monoclinic copper(II) fluoride (001), 7.0 Å film / r2SCAN meta-GGA / theoretical VBM–CBM gap 0.00 eV
Sn$_2$GeC (space group P$\bar{4}$m2) / LDA (VWN) / theoretical VBM–CBM gap 0.00 eV
thortveitite-type indium germanate (110) (space group C2/m), 5.3 Å film / PBEsol+D3 / theoretical VBM–CBM gap 1.49 eV; vs observed: bulk In2Ge2O7 (C2/m): band gap = 4.43 eV
Ti$_2$MoWGe$_4$Si$_4$ (space group C2) / r2SCAN+rVV10 / theoretical VBM–CBM gap 0.00 eV
ordered GeTe$_{0.5}$Se$_{0.5}$ (space group Pm) / DFT-LDA (remark: doubtful: the gap is so narrow that the bands may be crossed or inverted) / theoretical VBM–CBM gap 0.05 eV
ordered Si$_{0.5}$Ge$_{0.5}$ (0001) (space group R$\bar{3}$m), 12.9 Å film, hydrogen-capped / PBE0@PBE / theoretical VBM–CBM gap 2.24 eV; vs observed: Si0.5Ge0.5 (alloy, amorphous): optical gap = 1.45 eV (film, hydrogenated a-Si,Ge:H, about 50 at.% Ge, glow discharge, Tauc plot)
rutile magnesium fluoride / HSE06@PBE / theoretical VBM–CBM gap 9.34 eV; vs observed: band gap = 12.0 eV
zircon (ZrSiO$_4$) / HSE06 hybrid DFT / theoretical VBM–CBM gap 6.68 eV; vs observed: band gap = 7.1 eV (estimate from synchrotron-excited luminescence spectra)
Mo2Te3S (space group Cm), sheet, 1 layer / r2SCAN meta-GGA / theoretical VBM–CBM gap 1.18 eV
In$_3$GaPSb$_3$ (space group Amm2) / r2SCAN meta-GGA / theoretical VBM–CBM gap 0.00 eV
Na$_3$SbS$_4$ (sodium thioantimonate) (space group I$\bar{4}$3m) / PBE0 / theoretical VBM–CBM gap 3.73 eV
monoclinic InGaO3 (space group C2/m), (100) surface, 6.5 Å film / DFT (PBE) / theoretical VBM–CBM gap 1.85 eV; vs observed: bulk InGaO3 (β-Ga2O3 type, C2/m): band gap = 3.3 eV (approximate)
2H β-gallium selenide, two-dimensional crystal, 1 layer / HSE06@PBE / theoretical VBM–CBM gap 2.87 eV; vs observed: GaSe (P63/mmc): optical gap = 3.3 eV (nanostructure, 1 layer, cathodoluminescence)
In3GaSb4 (space group P-43m) / r2SCAN meta-GGA (remark: doubtful: so small a gap may close between the k-points) / theoretical VBM–CBM gap 0.03 eV
theta-Al2O3 (space group C2/m) / BLYP / theoretical VBM–CBM gap 4.67 eV; vs observed: band gap = 7.4 eV (θ)
InGaAl2O6 (space group R32, no. 155) / AM05 / theoretical VBM–CBM gap 2.64 eV
HgMg$_2$SeTe$_2$ (space group Imm2) / GLLB-SC / theoretical VBM–CBM gap 1.99 eV
ordered Sn$_{0.5}$Ge$_{0.5}$ (10$\bar{1}$0) (space group P6$_3$mc), 7.5 Å film, hydrogen-capped / r2SCAN meta-GGA / theoretical VBM–CBM gap 1.04 eV
LiGeTaO5 (space group C2/c) / PBE0 / theoretical VBM–CBM gap 6.19 eV
CaLi$_2$ intermetallic (space group I4/mmm) / DFT (PBE) / theoretical VBM–CBM gap 0.00 eV
LaPd2Al2 (space group P4/nmm), (100) surface, 8.8 Å film / revPBE / theoretical VBM–CBM gap 0.00 eV
Li$_3$LaCS (space group P3m1) / DFT (PBE) / theoretical VBM–CBM gap 1.62 eV
magnesium beryllium arsenide (MgBe$_2$As$_2$) (space group P$\bar{3}$m1), (11$\bar{2}$0)-oriented surface, 3.8 Å film / LAK / theoretical VBM–CBM gap 2.23 eV
AuAg3 (space group P63/mmc) / DFT-LDA / theoretical VBM–CBM gap 0.00 eV